Simulation summary

1. Ba9La2Ti12O36 (P3m1): r2SCAN meta-GGA high-frequency relative permittivity 5.45, lowest zone-centre optical mode frequency 65 cm^-1, ω_max(Γ) with LO–TO splitting 801 cm^-1, mean polar phonon frequency 105 cm^-1
2. Ti2InN MAX phase: r2SCAN meta-GGA calculated band gap 0.00 eV; vs experiment: band gap = 0 eV (Cr2AlC type, a metal, no gap)
3. Li1 Sb1 Zn2 (#225): r2SCAN meta-GGA ρ 5.63 g cm⁻³, E_hull (compound itself excluded from the hull) 355 meV atom⁻¹, cohesive energy Ec 1.75 eV per atom, electronic DOS g(EF) 0.22 per eV per atom
4. Fe2 O9 Pb2 Si2 (#55), temperature: 300: Boltzmann equation in PET-OMat, on a structure that the potential relaxed and DFT didn't average lattice thermal conductivity at room temperature from the Boltzmann transport equation with a machine-learned potential 1.75 W/(m K), maximum directional lattice thermal conductivity κ_lat at room temperature (BTE with MLIP force constants) 2.20 W/(m K), lattice thermal conductivity along the least conductive direction at room temperature (BTE, machine-learned potential) 1.36 W/(m K), lattice thermal conductivity anisotropy ratio κ_max/κ_min at room temperature (BTE, machine-learned potential) 1.62, average isotopically pure lattice thermal conductivity at room temperature (BTE, machine-learning potential) 1.75 W/(m K), avg. phonon linewidth/frequency (300 K, BTE, ML potential) 3.20 %
5. Cd2 Cs4 Ge1 Si1 Te8(110) slab (#111): r²SCAN+rVV10 (remark: may be polar) E_surf 0.66 J/m^2
6. Be3 Ca2 F1 N3 (#64): HSE06 hybrid DFT cell volume per atom 11.0 A^3/atom
7. wolframite-type scandium niobate: HSE06 hybrid DFT calculated band gap 5.20 eV; vs experiment: band gap = 4.8 eV (monoclinic wolframite-type, powder, UV-vis diffuse reflectance)
8. Ba1 C4 La1 (#141): r2SCAN meta-GGA reflectivity difference ΔR between polarisations at λ = 555 nm 1 points
9. KTaO3 (Pm-3m), temperature: 300, mass of: K, mass: 204.4: Boltzmann equation in r²SCAN, with K's mass set to 204.4 κl,avg (300 K, BTE, r2SCAN, mass of one element modified) 9.12 W/(m K), maximum directional κL at room temperature from the r2SCAN phonon Boltzmann transport equation with one element's mass modified 9.12 W/(m K), r2SCAN BTE phonon thermal conductivity κph in the direction of poorest heat conduction at room temperature, with one element assigned a different mass 9.12 W/(m K), ratio of κph along the most conductive direction to that along the least conductive at room temperature with one element assigned a different mass (Boltzmann transport, r²SCAN meta-GGA) 1.00, direction-averaged κL at room temperature without isotope scattering (r2SCAN phonon BTE, modified atomic mass for one element) 9.19 W/(m K), average frequency-normalised phonon broadening at room temperature from Boltzmann transport in r2SCAN with a modified mass for one element 2.55 %
10. Cu2O(SO4) (C2/m): HSE06 hybrid DFT calculated band gap 3.48 eV
11. CH2O2F2·HF (P-1): BSE on r²SCAN linear dichroism at the C 1s absorption edge 31.90 Mb, energy of the first C K-edge peak below the conduction band minimum (BSE) 4.7 eV
12. Ga1 Li1 O6 Ti2 (#12): DFT (PBEsol) heat of formation -2.63 eV per atom
13. Mn4FeAs4 (I4/m): r2SCAN meta-GGA cell volume per atom 16.8 A^3/atom
14. CsPt9CuSiAs2 (Amm2): r2SCAN meta-GGA ρ 13.79 g cm⁻³, E_hull (compound itself excluded from the hull) 37 meV atom⁻¹, cohesive energy Ec 5.12 eV per atom, electronic DOS g(EF) 0.67 per eV per atom
15. MnIr2O4 (Fd-3m): r²SCAN+U ρ 9.97 g cm⁻³
16. half-Heusler LuPtSb: r2SCAN meta-GGA magnetic moment 0.00 μB/atom
17. C3 Ti5 Zr1 (#12): isotropic Eliashberg theory in r²SCAN Tc obtained from the isotropic Eliashberg equations with the r²SCAN functional 0.3 K
18. Ge2 Se1 Te1 (#160): r²SCAN+rVV10 heat of formation -0.10 eV per atom
19. Ge5 Si1 (#55): r²SCANh calculated band gap 1.01 eV
20. Sr2MgSnO6 (Fm-3m): r2SCAN meta-GGA ρ 5.22 g cm⁻³, E_hull (compound itself excluded from the hull) 197 meV atom⁻¹, cohesive energy Ec 4.83 eV per atom, electronic DOS g(EF) 0.44 per eV per atom
21. sulvanite-type copper tantalum telluride: MPB, on r²SCAN with the gap of HSE06 minimum waveguide pitch (two guides, λ = 1310 nm) 1029 nm
22. Ac1 As1 (#225), temperature: 300, bands: hse06, carriers: electrons, doping: 19: strained cells' levels (r²SCAN, without spin-orbit coupling) deformation potential constant E1 for electrons 4.6 eV
23. Al4 Na2 O7 (#2): r2SCAN meta-GGA bulk modulus B 133 GPa
24. Ag1 Ga1 Hg2 S4 (#121), bands: hse06, direction: fastest, kelvin: 300, field: 100, length: 50, alpha: 0.98: ensemble Monte Carlo (on r²SCAN's valleys corrected by HSE06, with an input set by hand) (remark: with an input chosen by hand) electron ⟨v⟩ over the first 50 nm travelled at F = 100 kV/cm 3.46 10⁷ cm/s, MC-simulated electron mobility μn along the applied field 660 cm²/Vs
25. K1 O2 Tm1 (#166), wavelength: 213, thickness: 1200, diameter: 40, bias: 3, gap: HSE06, bands: semilocal, hole mobility: 2.5: a device simulation on DFT inputs (remark: with an input set by hand) mobility μp of holes in the photodiode material 2.5 cm²/Vs
26. Ag2 Al2 Hg1 (#139): r²SCAN+rVV10 cell volume per atom 17.5 A^3/atom
27. MgRu2Ir3 (P4mm): r2SCAN meta-GGA electrical resistivity of a square nanowire 8 nm wide at room temperature (r2SCAN) 17.0 μΩ-cm
28. Ag1 Pd2 Zn1 (#139): r2SCAN meta-GGA heat of formation -0.32 eV per atom
29. Ir1 S3 Sc1(011) slab (#62): r2SCAN meta-GGA (remark: perhaps lowered by a distortion) E_surf 0.84 J/m^2
30. Al1 As4 Cd1 Ga1 Si1(210) slab (#7): r2SCAN meta-GGA E_surf 0.62 J/m^2
31. C2 N1 O2 Sc6 (#12), spin-orbit: if heavy: r2SCAN meta-GGA lowest principal value of ρe-ph at room temperature from r2SCAN with any correction for spin-orbit interaction 20.96 μΩ-cm, maximum-to-minimum directional resistivity ratio from r2SCAN with any spin-orbit coupling correction 1.28, r2SCAN Ziman electron-phonon resistivity at 77 K, SOC-corrected where applicable 0.92 μΩ-cm, phonon-limited TCR at room temperature (r2SCAN, including any SOC correction) 0.493 % per K, electron Drude lifetime τD at room temperature from r2SCAN, with spin–orbit correction if any 25.3 fs, Drude plasma frequency calculated with r2SCAN 2.86 eV
32. F12 Hg4 N1 O1 Sb2 (#216): r²SCAN+rVV10 ρ 7.65 g cm⁻³, E_hull (compound itself excluded from the hull) 104 meV atom⁻¹, cohesive energy Ec 3.14 eV per atom, electronic DOS g(EF) 0.08 per eV per atom